Computed values

In the lab, AgTlS2 (phase not stated) shows a band gap of 1.1 eV. Within r²SCAN, AgTlS2 in No. 119 is found to have a theoretical Eg of 0.00 eV.

Y3NiAlS7 in No. 173 (under biaxial strain of -2% in the (0001) plane) was studied in GGA-PBE (remark: not the ground state), where its volume per atom equals 19.8 Å^3/atom.

Within GGA-PBE, HfCrSi in No. 62 is found to have an a-axis length of 6.711 Å, a unit-cell edge length b of 3.452 Å and a c lattice constant of 7.857 Å.

CaGa2 in No. 194 was studied in LDA, where its theoretical Eg equals 0.00 eV.

As measured, BaZrO3 (cubic perovskite, Pm-3m) has a smallest direct gap of 4.86 eV (UV-visible transmittance). BaZrO3 in I4/mcm was studied in WC, where its theoretical direct gap Eg,dir equals 3.099 eV.

Experimentally, K2NiAs2 (Cmcm) has a = 6.606, b = 13.867, c = 5.745 Å (diffraction, on the paper's own axes). Within GGA-PBE, K2NiAs2 in No. 63 is found to have an a-axis length of 6.636 Å, a unit-cell edge length b of 14.06 Å and a c lattice constant of 5.793 Å.

Measurements on InN (F-43m) find a highest zone-centre phonon of 457 cm⁻¹ (film, Raman scattering). Within MACE-MPA-0 (machine-learned potential), wurtzite indium nitride in No. 186 (under biaxial strain of +0.5% in the (0001) plane) (remark: without LO-TO splitting) is found to have a top zone-centre optical mode of 545 cm-1.

Within WC, PbP in No. 225 (at 4 GPa) is found to have a B0 of 85 GPa.